Simulation summary

| crystal | symmetry | system | observed | method | remark | result |
|---|---|---|---|---|---|---|
| VSnTe4 | P2/m | - | - | PBE+D3(BJ) | - | average distance from the Te site to its 3 nearest neighbors 2.841 Å |
| InN | F-43m | - | InN (P63mc): bulk modulus 126 GPa (powder) | PBE+D3(BJ) | - | bulk elastic modulus 127 GPa |
| Li6CuZn | P-6m2 | - | - | DFT-LDA | - | formation energy 0.01 eV atom⁻¹ |
| cubic V4CN3 | Pm-3m, No. 221 | at a pressure of 7.5 GPa | - | PET-MAD-S 1.6 (machine-learned potential) | - | v_L (polycrystal) 8.674 km/s; transverse elastic wave velocity in the polycrystal 4.662 km/s; elastic Debye temperature θ_D 759.9 K |
| monoclinic NbMoGe2Si2 | Pm, No. 6 | -0.75% isotropic strain within the (001) plane | - | PET-OMat-S (machine-learned potential) | - | cell volume per atom 15.6 Å3/atom |
| C40 vanadium disilicide | - | - | formation enthalpy -30 kcal/mol (298 K) | GGA-PBEsol | - | formation energy -0.59 eV atom⁻¹ |
| alpha-tin monoxide | P4/nmm, No. 129 | - | - | DFT-LDA | - | lowest zone-center optical phonon frequency (negative if imaginary) 115.5 cm⁻¹ |
| rhombohedral BaHfN2 | R3m, No. 160 | +1.2% isotropic strain within the (0001) plane | - | GGA-PBEsol | - | cell volume per atom 19.7 Å3/atom |
| hexagonal InTaC2 | P63mc, No. 186 | - | - | PET-OMAD-S (machine-learned potential) | - | Voigt–Reuss–Hill shear modulus 44.16 GPa; Hill-averaged Young's modulus 120.5 GPa; c11 232.1 GPa; c12 136.6 GPa; c13 110.1 GPa; c33 177.1 GPa |
| In2BiSbSe3Te3 | - | two-dimensional (2D) nanosheet, lattice parameters set to BiAs2SbSe3Te3 values | - | r2SCAN meta-GGA | doubtful | E_vac − E_F 5.75 eV |
| BaNi2GeAs | C2/m | +2% uniaxial strain along [010], other dimensions held | - | GGA-PBEsol | - | density of states within about 0.2 eV of the Fermi energy 0.644 states/eV per atom; E_strain 3.262 meV per atom; uniaxial stress (+ tensile, − compressive) 2.757 GPa |
| orthorhombic GeSi7 | Amm2, No. 38 | +0.5% isotropic strain within the (100) plane | - | GGA-PBEsol | - | a 3.861 Å; cell length b 7.775 Å; lattice constant c 10.98 Å; ρ_calc 2.713 g/cm3; average nearest-neighbor distance ⟨d_NN⟩ 2.366 Å; minimum distance from Si to its nearest neighbors 2.358 Å |
| rhombohedral ZrMoPtSe6 | R3, No. 146 | - | - | rev-vdW-DF2 | - | formation energy -0.60 eV atom⁻¹ |
| monoclinic Mg3ZnO4 | C2/m, No. 12 | - | - | PET-OMat-S (machine-learned potential) | - | cell volume per atom 9.8 Å3/atom |
| wurtzite AlAs | P63mc | - | AlAs (F-43m): band gap 2.16 eV | GGA-PBE | - | computed energy band gap 1.72 eV |
| trigonal TiSn2SSe5 | P3m1, No. 156 | - | - | r2SCAN+D3(BJ) | - | formation energy -0.73 eV atom⁻¹ |
| tetragonal InAlHf2O6 | P4/mmm, No. 123 | - | - | GGA-PBEsol | - | density of states within about 0.2 eV of the Fermi energy 0.072 states/eV per atom |
| tetragonal SrCaTa2O6 | I-42m, No. 121 | - | - | r2SCAN meta-GGA | - | computed energy band gap 0.00 eV |
| cubic SrZrFe4 | F-43m, No. 216 | at a pressure of 8 GPa | - | GGA-PBE | - | cell volume per atom 15.0 Å3/atom |
| W2TeSe3 | - | two-dimensional (2D) nanosheet | - | GGA-PBE | - | lowest zone-center optical phonon frequency (negative if imaginary) 86.41 cm⁻¹ |
| rhombohedral Ca2CuB2O6 | R-3m, No. 166 | at a pressure of 12 GPa | - | GGA-PBE | - | density of states within about 0.4 eV of the Fermi energy 0.186 states/eV per atom; spin polarization near E_F -81.65 %; largest atomic spin magnetic moment 0.676 μ_B |
| cubic cesium cadmium fluoride (CsCdF3) | Pm-3m, No. 221 | lattice parameters set to CsMgF3 values | - | DFT-LDA | - | lowest zone-center optical phonon frequency (negative if imaginary) -74.06 cm⁻¹; orientationally averaged electronic relative permittivity ε_r,∞ 2.936; static refractive index n(0) averaged over directions 1.713; refractive index difference n_e − n_o 0.000 |
| orthorhombic Na2Pd3Se4 | Fddd, No. 70 | - | - | GGA-PBEsol | - | hole effective mass m_h* harmonically averaged over directions 0.917 m_0 |
| epsilon-cobalt monosilicide | - | - | - | GFN1-xTB (tight binding) | - | cell volume per atom 11.5 Å3/atom |